First-principles data

EAM (force field) run on CuAl5 (P4/mmm) finished: average volume per atom = 16 Å³ per atom
DFT-PBE run on sphalerite-type cadmium selenide finished: bulk modulus K = 44 GPa; vs measured: CdSe (wurtzite, P63mc): bulk modulus = 53 GPa